DFT results

The (100) surface of IrPtSi₂ [Pmn2₁] (d_slab = 5.3 Å) was studied in PBE (remark: doubtful: it includes the strain energy of another functional's geometry), where its surface formation energy equals 1.95 J m⁻².
Within PBE, Sr substituting for Y (4-fold site) in LaY2LuO6 [P3m1] (1 in 6) is found to have a highest spin magnetic moment among all atomic sites of 0.126 Bohr magnetons.
Within PBEsol, Cd₅Zn₂S₇ [R3m] is found to have a unit cell dimension a of 4.017 Å and a c of 69.58 Å.
Within PBEsol, a Si(Ga) center (site 2 of 2) in InGa₂Al₃P₆ [Pm] (1/4 substitution) is found to have a unit cell dimension a of 5.408 Å, a b-axis length of 3.962 Å, a c of 11.70 Å, a mean distance between the dopant and its 4 nearest neighbours of 2.291 Å and a ΔV_atom/V_atom of -0.883 %.
The (10-10) surface of In [P63/mmc] (5.8 Å film) was studied in revPBE+D3(BJ), where its E_vac − EF equals 3.90 eV. When In (I4/mmm) is measured, the work function is 4.09 eV (polycrystal, photoelectric effect).
Within PET-MAD-S 1.6 (machine-learned potential), rock-salt ZrC [Fm-3m] is found to have a volume per atom of 13.2 A^3/atom. Measurements on it find a volume of 12.98 Å³/atom (298 K, diffraction).
NiAs-type vanadium monophosphide was studied in LDA (remark: doubtful: it includes the strain energy of another functional's geometry), where its formation energy per atom equals -0.93 eV atom⁻¹. Experimentally, it has a formation enthalpy of -255.2 kJ/mol (298 K, relative to red phosphorus).
The (111) surface of Ru₃Sb [Pm3̄m] (d_slab = 6.8 Å) was studied in RPBE (remark: doubtful: it includes the strain energy of another functional's geometry), where its surface formation energy equals 0.98 J m⁻².
Within PET-MAD-S 1.6 (machine-learned potential), the (100) surface of Zr₂Ti₂NbN₅ [C2/m] (d_slab = 4.5 Å) is found to have a surface formation energy of 2.64 J m⁻².
Within PET-OMat-S (machine-learned potential), the (110) surface of TaRuNiAl [P4mm] (6.3 Å film) is found to have a surface formation energy of 1.91 J m⁻².
A Ti(Hf)⁰ center in ordered Hf₀.₅Ti₀.₅Si₂ [Amm2] (30-atom simulation cell, with respect to the elemental phases) was studied in PBE (remark: doubtful: it includes the strain energy of another functional's geometry), where its E_f equals 0.02 eV.
Within HSE06@PBE, the (100) surface of Ga4AlN5 [I-4] (3.5 Å film) is found to have a conduction band minimum below the vacuum level of 4.09 eV.
Within r2SCAN, the (001) surface of VO2(B) [C2/m] (18.5 Å film) is found to have a magnetic moment per atom of 0.33 μ_B/atom.
ordered Hf₀.₂₅Zr₀.₇₅N [Fmmm] was studied in r2SCAN+rVV10, where its mean density of states in a window of roughly ±0.4 eV centred on EF equals 0.298 states/eV per atom.
Within AM05, a (111) surface slab of cobalt metal (with a thickness of about 8 Å) is found to have a mean density of states in a window of roughly ±0.2 eV centred on EF of 0.790 states/eV per atom, a spin polarization around the Fermi energy of -60.67 % and a highest spin magnetic moment among all atomic sites of 1.687 Bohr magnetons.
Within WC, ordered Ta₀.₅Nb₀.₅WO₄ [Cmm2] is found to have a mean density of states in a window of roughly ±0.4 eV centred on EF of 0.380 states/eV per atom.